DFT results

| Crystal | Space group | experimental value | Functional | Result |
|---|---|---|---|---|
| ReCoIr₄ | Amm2, no. 38 | - | r²SCAN | net spin moment 0.00 μB per atom |
| Li₃InO₃ | P3̄1c, no. 163 | Li3InO3 (P-3c1): volume = 9.91 Å³/atom (diffraction) | r²SCAN | atomic volume 10.0 Å^3/atom |
| CuB₉N₉I | P6̄, no. 174 | - | r2SCAN+rVV10 | net spin moment 0.00 μB per atom |
| BiSeCl | Pnma, no. 62 | - | r2SCAN+D3 | formation energy from the elements -0.81 eV per atom |
| BiCuIn₂Te₂ | I4̄m2, no. 119 | - | HSE | atomic volume 33.1 Å^3/atom |
| GdNb₃Mo₂H₄ | P4/mmm, no. 123 | - | r²SCAN | largest atomic magnetic moment 6.86 μB; magnetization 0.66 T; absolute spin polarisation at the Fermi level 11 %; ferromagnetic stabilization energy relative to the lowest competing magnetic order 0.0 meV per magnetic atom |
| YCo₂Sn | Fm3̄m, no. 225 | - | r²SCAN | formation energy from the elements -0.23 eV per atom |
| K₂Ca₃Ge₈ | R3̄m, no. 166 | - | r²SCAN | mass per unit volume 3.04 g cm⁻³; formation energy ΔEcp relative to the most competing phases 92 meV per atom; cohesive energy (E_coh) 3.38 eV per atom |